{"formula": "lanthanum orthoniobate (LaNbO4)", "sg": "#88", "case": "under biaxial strain of +1.5% in the (001) plane", "xc": "MACE-MPA-0 (machine-learned potential)", "E_strained − E_unstrained [meV/atom]": 4.235, "average in-plane stress (σxx + σyy)/2 (tensile > 0) [GPa]": 3.048}
{"formula": "Sr3CuFe2O6", "sg": "P4/mmm", "case": "+2.25% uniaxial strain along [100]", "xc": "PBE", "density of electronic states g(E) within roughly 0.4 eV on either side of the Fermi level [states/eV per atom]": 0.382, "spin polarization ratio near the Fermi energy [%]": -60.17, "largest on-site spin moment [μ_B]": 3.038, "E_strained − E_unstrained [meV/atom]": 3.685, "uniaxial normal stress (compression negative) [GPa]": 3.752}
{"formula": "In2Ga2N3As", "sg": "#25", "case": "(100) biaxial strain, ε∥ = +1.5%, ε⊥ = 0", "xc": "PBEsol", "average nearest-neighbor distance [angstrom]": 2.133, "smallest first-neighbour distance of nitrogen [angstrom]": 2.060, "largest N–ligand distance in the first coordination shell [angstrom]": 2.197}
{"formula": "VSnSe4", "sg": "#156", "case": "under biaxial strain of -2% in the (0001) plane", "xc": "PBE+D3(BJ)", "computed band gap Eg [eV]": 0.00}
{"formula": "Sc2Ge2Se5", "case": "free-standing 2D crystal, in-plane εxx = εyy = +2%", "xc": "PET-OMAD-S (machine-learned potential)", "E_strained − E_unstrained [meV/atom]": 5.169, "avg. in-plane σ2D (tension > 0) [N/m]": 2.778}
{"formula": "rock-salt LiBr", "sg": "Fm-3m", "xc": "r²SCAN+SOC", "mean atomic volume [A^3/atom]": 20.6, "expt.": "volume = 20.81 Å³/atom (diffraction)"}
{"formula": "Si3Sb4", "sg": "P63/m", "case": "-1.5% uniaxial strain along [1-100]", "xc": "PET-OMAD-S (machine-learned potential)", "E_strained − E_unstrained [meV/atom]": 0.446, "uniaxial normal stress (compression negative) [GPa]": -0.370}
{"formula": "TiNi3GeSi3", "sg": "#6", "xc": "MACE-MPA-0 (machine-learned potential)", "mean atomic volume [A^3/atom]": 13.4}